Simulation summary

## monoclinic NO [P21/m, #11]
r2SCAN+D4 results
maximum magnetic moment on an individual atom: 0.18 μB
net magnetization: 0.00 T
energy of the lowest non-ferromagnetic order relative to the ferromagnetic state: -7 meV per magnetic atom

## orthorhombic ScBC5 [Pmc21, #26]
PBE results
mean atomic volume: 9.1 A^3/atom

## cubic Li2LaCu [F-43m, #216]
PBEsol results
calculated density: 4.36 g/cc
DOS(EF): 0.97 per eV per atom

## monoclinic Pb2SnF6 [P21, #4]
PBEsol results
mean atomic volume: 16.9 A^3/atom

## hexagonal KNbO2 [P63/mmc, #194]
r2SCAN+rVV10 results
formation energy: -2.39 eV per atom

## cubic NiCo2S4 [Fd-3m, #227]
PBE results
modulus of rigidity (G): 53 GPa
elastic modulus: 139 GPa

## Ra2CrTaO6 [Fm-3m]
HSE06 results
formation energy: -2.81 eV per atom

## rhombohedral Rb3Ac2Ta3O12 [R3m, #160]
r²SCAN results
calculated density: 7.68 g/cc
cohesive energy per atom: 6.40 eV per atom

## cubic Co2NiSi [F-43m, #216], double counting: fixed, kelvin: 600
PBEsol+DMFT at 600 K with a fixed double counting results
magnetic-ion share of the DMFT DOS at the gap edge where that share is smaller (0 if gapless or if a wide band sets the gap): 0.0 %

## orthorhombic TiNi2Cu [Pmmn, #59]
r²SCAN results
mean atomic volume: 11.8 A^3/atom

## tetragonal CuZrF6 [I4/m, #87]
r²SCAN results
remark: the magnetic order is undecided
maximum magnetic moment on an individual atom: 0.81 μB
net magnetization: 0.00 T
energy of the lowest non-ferromagnetic order relative to the ferromagnetic state: -1 meV per magnetic atom

## vacancy-ordered double perovskite Tl2ZrCl6 [Fm-3m, #225]
r2SCAN+rVV10 results
theoretical band gap: 3.81 eV

## tetragonal Ta3Ni [I-4, #82]
PBE results
formation energy: -0.10 eV per atom

## β-Ca2SiO4
DD-r2SCANH results
theoretical band gap: 8.41 eV

## orthorhombic CoBeB [Imma, #74]
the learned potential PET-OMATPES, at its own relaxed structure and not DFT's results
equilibrium volume predicted by a machine-learned interatomic potential: 8.00 A^3/atom
MLFF-predicted E_form after MLFF relaxation: -0.094 eV per atom
ΔE_MLIP vs. competing phases (all phases MLIP-relaxed): 179 meV/atom

## orthorhombic Li2MnGeO4 [Pmn21, #31]
r2SCAN+rVV10 results
calculated density: 3.90 g/cc
energy above the convex hull of competing phases: 5 meV/atom
cohesive energy per atom: 4.90 eV per atom

## MnPdF4 [P2]
r2SCAN+U results
formation energy: -2.18 eV per atom

## hexagonal Mn3SeS2 [P-62m, #189]
r²SCAN results
theoretical minimum vertical gap between the valence and conduction bands: 1.63 eV

## orthorhombic HfTa2Ru2B2 [Cmmm, #65]
r²SCAN results
incompressibility: 260 GPa

## cubic KMgH3 [Pm-3m, #221]
r2SCAN+rVV10 results
calculated density: 1.75 g/cc
energy above the convex hull of competing phases: -19 meV/atom
cohesive energy per atom: 2.33 eV per atom

## rhombohedral CsIrS2 [R-3m, #166]
DD-r2SCANH with spin-orbit coupling results
DD-r²SCANH direct–fundamental gap difference Eg,dir − Eg: 0.19 eV

## tetragonal MnPdAu2 [I4/mmm, #139]
PBE results
mean atomic volume: 16.4 A^3/atom

## orthorhombic Be5SiB3 [Imm2, #44]
PBE results
magnetic moment per atom: 0.00 μB/atom

## rhombohedral LiMnTiI6 [R3, #146]
r2SCAN+U+rVV10 results
formation energy: -1.01 eV per atom

## hexagonal BaRu2Si2 [P6222, #180]
r²SCAN results
magnetic moment per atom: 0.00 μB/atom

## Ni2Ga2S5 [P-3m1]
r²SCAN results
mean atomic volume: 18.6 A^3/atom

## tetragonal BaSr2Cl6 [I4/mmm, #139]
r2SCAN+rVV10 results
calculated density: 2.89 g/cc
energy above the convex hull of competing phases: 158 meV/atom
cohesive energy per atom: 4.36 eV per atom

## orthorhombic Pb2ZnF6 [Cmce, #64]
HSE06 results
theoretical band gap: 6.06 eV

## LiMnAs [P4/nmm]
r²SCAN results
maximum magnetic moment on an individual atom: 4.03 μB
net magnetization: 0.00 T
energy of the lowest non-ferromagnetic order relative to the ferromagnetic state: -421.3 meV per magnetic atom
expt.: ordered moment = 3.72 μB (for Mn, at 1.6 K, by neutron diffraction, on a powder)

## elpasolite Cs2NaLuF6
DD-r2SCANH with spin-orbit coupling results
theoretical band gap: 12.35 eV

## KBaRuO4 [P4/nmm]
r²SCAN results
formation energy: -1.90 eV per atom

## tetragonal HB2O2 [I-42d, #122]
PBE results
calculated density: 0.56 g/cc
energy above the convex hull of competing phases: 143 meV/atom
cohesive energy per atom: 5.66 eV per atom